L11 PdPt by SevenNet-l3i5 (machine-learned potential) -> volume 16 Å³ per atom
VNiSb (No. 216) by DFT-PBEsol -> volume 16 Å³ per atom
AuBr (No. 138), uniaxial strain ε = -3% along [100] by PBE+D3(BJ) -> volume 27 Å³ per atom [measured: unstrained AuBr (P42/ncm): volume = 28.02 Å³/atom (diffraction)]
ordered In0.5Al0.5P (No. 115) by PET-OMAD-S+D3(BJ) (machine-learned potential) -> volume 22 Å³ per atom
Ag3Cu3SnSb (No. 25), biaxial ε_∥ = +2%, (001) plane by PET-OMAD-S (machine-learned potential) -> volume 17 Å³ per atom
ZrSnS4 (No. 10) by PET-MAD-S 1.6+D3(BJ) (machine-learned potential) -> volume 23 Å³ per atom
PbSnSTe (Pmm2), +0.5% biaxial strain in the (001) plane by DFT (LDA) -> volume 29 Å³ per atom
BaPbTi2O6 (No. 107) by DFT-PBEsol -> volume 13 Å³ per atom
TiTa2Si6 (No. 21) by DFT (LDA) -> volume 14 Å³ per atom
zinc-blende GaSb (No. 216), uniaxial strain ε = +2% along [001] by DFT-r2SCAN -> volume 29 Å³ per atom
YScO3 (No. 167), P = 6 GPa by MACE-MPA-0 (machine-learned potential) -> volume 12 Å³ per atom
ordered Zr0.5Ti0.5O2 (No. 65), biaxial ε_∥ = -0.8%, (100) plane by rigid-ion Morse (force field) -> volume 11 Å³ per atom
Ni6MoSi6 (No. 191), biaxial ε_∥ = +2.4%, (0001) plane by GFN1-xTB (tight binding) -> volume 14 Å³ per atom
Ba2NbSnO6 (P4/mmm), at 5 GPa by DFT-PBEsol -> volume 14 Å³ per atom
W2MoO9 (No. 65), uniaxial strain ε = +2% along [010] by PET-MAD-S 1.6 (machine-learned potential) -> volume 15 Å³ per atom
CdSiNSb (No. 156), uniaxial strain ε = +0.75% along [1-100] by MACE-MPA-0 (machine-learned potential) -> volume 22 Å³ per atom
wurtzite CdSe (No. 186), biaxial ε_∥ = +0.75%, (0001) plane by Stillinger-Weber (force field) -> volume 28 Å³ per atom [measured: unstrained CdSe (P63mc): volume = 28.05 Å³/atom (diffraction)]
tetragonal TlSe (I4/mcm) by DFT-PBEsol -> volume 27 Å³ per atom [measured: volume = 28.02 Å³/atom (diffraction)]
ErFeB4 (Pbam) by DFT-PBE -> volume 9 Å³ per atom
FeVO3 (No. 161), biaxial ε_∥ = +1.5%, (0001) plane by DFT-PBEsol (remark: doubtful) -> volume 10 Å³ per atom
perovskite-type Mn4C (No. 221), biaxial ε_∥ = -1%, (111) plane by DFT-PBE (remark: doubtful) -> volume 11 Å³ per atom
SrCaZr2O6 (No. 123) by MACE-MPA-0 (machine-learned potential) -> volume 15 Å³ per atom
β-Sn3N4, biaxial ε_∥ = -2%, (11-20) plane by PET-OMat-S+D3(BJ) (machine-learned potential) -> volume 16 Å³ per atom
ordered PbS0.2Te0.8 (No. 139), P = 1 GPa by CHGNet 0.3.0 (machine-learned potential) -> volume 33 Å³ per atom
SrTiO3 (No. 99) by DFT-r2SCAN -> volume 12 Å³ per atom [measured: SrTiO3 (Pm-3m): volume = 11.85 Å³/atom (diffraction)]
trirutile Ta2CrO6 (No. 136) by PBE+U -> volume 12 Å³ per atom [measured: volume = 11.64 Å³/atom (diffraction)]
In2PBr (Pmn21), -1.5% uniaxial strain along [100] by PBE+D3(BJ) -> volume 29 Å³ per atom
ω-Ta by PET-OMat-S (machine-learned potential) -> volume 19 Å³ per atom [measured: Ta (P-421m): volume = 18.44 Å³/atom (295 K, diffraction)]
CdZnS2 (P63mc), +1% biaxial strain in the (10-10) plane by DFT (LDA) -> volume 22 Å³ per atom
MnB2 (No. 191) by DFT-PBE (remark: not the ground state) -> volume 8 Å³ per atom [measured: volume = 7.93 Å³/atom (diffraction)]
GeSi2O6 (No. 21), biaxial ε_∥ = +0.75%, (001) plane by DFT-PBE -> volume 15 Å³ per atom
WZrS2Te2 (No. 187) by PBE+D3(BJ) -> volume 23 Å³ per atom